{"formula": "Sc2InN3", "sg": "#10", "case": "gallium-for-indium substitution (GaIn), 1 in 4", "xc": "MN15", "theoretical maximum gap around the Fermi energy [eV]": 3.468, "theoretical energy separation between the highest filled and lowest empty states [eV]": 3.468}
{"formula": "GaAlB2P4", "sg": "#6", "case": "neutral aluminum-on-gallium antisite defect (AlGa), 64-atom cell", "xc": "HSE06", "theoretical maximum gap around the Fermi energy [eV]": 1.237, "theoretical energy separation between the highest filled and lowest empty states [eV]": 1.237}
{"formula": "In4Al4As5Sb3", "sg": "#8", "case": "silicon-for-aluminum substitution (SiAl) (site 1 of 4), 12.5% Si", "xc": "HSE06", "theoretical maximum gap around the Fermi energy [eV]": 0.214, "theoretical energy separation between the highest filled and lowest empty states [eV]": 0.000}
{"formula": "Li2MnF5", "sg": "C2/c", "case": "neutral F vacancy (next to 3 Li and 1 Mn), 32-atom cell", "xc": "HSE06", "remark": "doubtful", "theoretical maximum gap around the Fermi energy [eV]": 2.282}
{"formula": "Bi4Ta2O11", "sg": "P-1", "xc": "r²SCAN+D3(BJ)", "theoretical maximum gap around the Fermi energy [eV]": 3.258, "theoretical energy separation between the highest filled and lowest empty states [eV]": 3.258}
{"formula": "MgC2O4", "sg": "#14", "case": "neutral oxygen monovacancy (VO) (2-fold site), 28-atom cell", "xc": "HSE06", "remark": "doubtful", "theoretical maximum gap around the Fermi energy [eV]": 3.418}
{"formula": "BaAgSbSe3", "sg": "#11", "case": "lead-for-antimony substitution (PbSb), 1 in 4", "xc": "PBEsol+D3(BJ)", "theoretical maximum gap around the Fermi energy [eV]": 0.845, "theoretical energy separation between the highest filled and lowest empty states [eV]": 0.000}
{"formula": "Cu2ZnSiSSe3", "sg": "#8", "case": "aluminum-for-zinc substitution (AlZn), 1 in 4", "xc": "HSE06", "theoretical maximum gap around the Fermi energy [eV]": 1.439, "theoretical energy separation between the highest filled and lowest empty states [eV]": 0.000}
{"formula": "CaLa2HfO6", "sg": "#146", "case": "antimony-for-hafnium substitution (SbHf), 1 in 4", "xc": "WC", "theoretical maximum gap around the Fermi energy [eV]": 2.228, "theoretical energy separation between the highest filled and lowest empty states [eV]": 0.138}
{"formula": "rhombohedral BiAlO3", "case": "antimony-for-bismuth substitution (SbBi), 1 in 8", "xc": "DD-r²SCANH", "theoretical maximum gap around the Fermi energy [eV]": 4.426, "theoretical energy separation between the highest filled and lowest empty states [eV]": 4.426}
{"formula": "ZrSSe", "sg": "#31", "case": "tellurium-for-sulfur substitution (TeS) (site 2 of 2), 12.5% Te", "xc": "TASK", "theoretical maximum gap around the Fermi energy [eV]": 0.942, "theoretical energy separation between the highest filled and lowest empty states [eV]": 0.942, "expt.": "undoped ZrSSe (alloy, P-3m1): band gap = 1.32 eV (optical absorption)"}
{"formula": "Hg6S5Te", "sg": "#5", "xc": "optB88-vdW", "theoretical maximum gap around the Fermi energy [eV]": 0.693, "theoretical energy separation between the highest filled and lowest empty states [eV]": 0.693}
{"formula": "stannite Cu2ZnGeS4", "sg": "I-42m", "xc": "AM05", "theoretical maximum gap around the Fermi energy [eV]": 0.417, "theoretical energy separation between the highest filled and lowest empty states [eV]": 0.417, "expt.": "band gap = 2.25 eV (stannite, 300 K, direct)"}
{"formula": "Cs2GeSb2", "sg": "#15", "case": "lead-for-germanium substitution (PbGe), 1 in 6", "xc": "TPSSh", "theoretical maximum gap around the Fermi energy [eV]": 0.879, "theoretical energy separation between the highest filled and lowest empty states [eV]": 0.879}
{"formula": "Ba2La2NiTe2O12", "sg": "R-3", "xc": "r2SCAN", "theoretical maximum gap around the Fermi energy [eV]": 2.538, "theoretical energy separation between the highest filled and lowest empty states [eV]": 2.538}
{"formula": "Sc2InAl2N5", "sg": "#107", "case": "zirconium-for-scandium substitution (ZrSc) (site 2 of 2), 1 in 10", "xc": "RS-DDH", "theoretical maximum gap around the Fermi energy [eV]": 0.703, "theoretical energy separation between the highest filled and lowest empty states [eV]": 0.000}
{"formula": "SnS2", "sg": "#122", "case": "antimony-for-tin substitution (SbSn), 1 in 10", "xc": "DD-r²SCANH", "remark": "doubtful", "theoretical maximum gap around the Fermi energy [eV]": 1.491, "expt.": "undoped SnS2 (P-3m1): band gap = 2.34 eV (indirect absorption edge at 5-300 K)"}
{"formula": "α-quartz SiO2", "sg": "#154", "case": "niobium-for-silicon substitution (NbSi), 1 in 9", "xc": "HSE06", "theoretical maximum gap around the Fermi energy [eV]": 3.797, "theoretical energy separation between the highest filled and lowest empty states [eV]": 2.812, "total spin magnetic moment of the cell [Bohr magnetons]": 1, "expt.": "undoped SiO2 (quartz, P3121): band gap = 9.0 eV (approximate)"}
{"formula": "ordered Mg0.5Zn0.5Se", "sg": "#122", "xc": "HSE06", "theoretical maximum gap around the Fermi energy [eV]": 3.029, "theoretical energy separation between the highest filled and lowest empty states [eV]": 3.029}
{"formula": "Cr2TiO4", "sg": "#70", "xc": "HSE06", "theoretical maximum gap around the Fermi energy [eV]": 2.939, "theoretical energy separation between the highest filled and lowest empty states [eV]": 2.939, "maximum local spin moment [Bohr magnetons]": 3.169}
{"formula": "double perovskite Sr2AlNbO6", "case": "manganese-for-niobium substitution (MnNb), 1 in 4", "xc": "PBEsol", "remark": "doubtful: the moment doesn't fit the electron count, so bands are partly filled on this k-mesh", "theoretical maximum gap around the Fermi energy [eV]": 1.601, "theoretical energy separation between the highest filled and lowest empty states [eV]": 0.000}
{"formula": "NaLaS2O8", "sg": "#2", "xc": "PBEsol", "theoretical maximum gap around the Fermi energy [eV]": 4.550, "theoretical energy separation between the highest filled and lowest empty states [eV]": 4.550}
{"formula": "Cd3SSe2", "sg": "#9", "case": "phosphorus-for-sulfur substitution (PS), 1 in 6", "xc": "DD-PBE0", "remark": "doubtful: the run may have ended in a false, metastable or unconverged electronic or spin state", "theoretical maximum gap around the Fermi energy [eV]": 1.070, "theoretical energy separation between the highest filled and lowest empty states [eV]": 0.000, "total spin magnetic moment of the cell [Bohr magnetons]": 0.500, "maximum local spin moment [Bohr magnetons]": 0.143}
{"formula": "FePS", "sg": "P21/c", "case": "Os substituting for Fe, 1 in 12", "xc": "DD-RSH-CAM", "theoretical maximum gap around the Fermi energy [eV]": 0.623, "theoretical energy separation between the highest filled and lowest empty states [eV]": 0.623, "expt.": "undoped FePS (arsenopyrite type, P21/c): band gap = 0.25 eV (ceramic, thermal gap, from resistivity above 500 K, resistivity vs temperature)"}